SrZn$_{2}$N$_{2}$ [No. 164] was studied in DFT-HSE06, where its magnetization M equals 0.00 μ_B/atom.
orthorhombic Ca2TlN [Cmcm] was studied in DFT-r2SCAN, where its D$_{calc}$ equals 5.60 g/cm3, its E$_{hull}$ (compound itself excluded from the hull) equals -23 meV/atom, its E$_{coh}$ equals 3.56 eV per atom and its DOS at the Fermi level equals 0.29 per eV per atom.
antifluorite K$_{2}$O was studied in DFT-r2SCAN, where its D$_{calc}$ equals 2.43 g/cm3, its E$_{hull}$ (compound itself excluded from the hull) equals -206 meV/atom and its E$_{coh}$ equals 2.68 eV per atom. As measured, K2O (Fm-3m) has a density of 2.32 g/cm³ (cubic, 293 K, listed as specific gravity) and a cohesive energy of 2.72 eV per atom (heats of formation).
SnBH$_{3}$S [No. 156] was studied in r²SCAN+rVV10, where its magnetization M equals 0.00 μ_B/atom.
HfSnS$_{3}$ [No. 62] was studied in r²SCAN+rVV10, where its calculated band-gap energy equals 1.26 eV.
AcOI [No. 129] was studied in r²SCAN+D4, where its magnetization M equals 0.00 μ_B/atom.
Ba$_{3}$AgAuO$_{5}$ [No. 15] was studied in DFT-r2SCAN, where its heavier-carrier mean m* equals 4.55 m0.
Within DFT-r2SCAN, RbPbF$_{3}$ [No. 161] is found to have an enthalpy of formation of -2.69 eV per atom.
Sr2CdWO6 [P21/c] was studied in DD-r²SCANH with spin-orbit coupling, where its calculated band-gap energy equals 5.41 eV.
RbCdF$_{3}$ [No. 148] was studied in DFT-r2SCAN, where its magnetization M equals 0.00 μ_B/atom.
SrIn$_{4}$ [No. 139] (wavelength: 300, thickness: 10) was studied in DFT-PBEsol, where its CIELAB b* equals -4, its chroma in the L*a*b* color space equals 5, its solar absorption efficiency of a flat surface equals 33 %, its visible light transmittance of a film 10 nm thick equals 12 %, its width of the spectral range with hyperbolic behavior equals 0.20 eV and its difference in reflectivity between polarization directions at a wavelength of 300 nm equals 1 points.
Within DFT-r2SCAN, SrBi$_{2}$O$_{4}$ [No. 166] is found to have an ε$_{∞}$ of 4.52.
Within r²SCAN+rVV10, BaTe [No. 63] is found to have a cell volume per atom of 40.1 A^3/atom. When BaTe (Fm-3m) is measured, the volume is 42.62 Å³/atom (diffraction).
Within DFT-PBEsol, LuScPt$_{2}$ [No. 225] is found to have an enthalpy of formation of -1.19 eV per atom.
Within r²SCAN, from the optical spectrum, GeNbS4 [P-3m1] is found to have a Drude plasma frequency of 3.08 eV.
Within DFT-HSE06, LiCuS [No. 166] is found to have a cell volume per atom of 14.7 A^3/atom.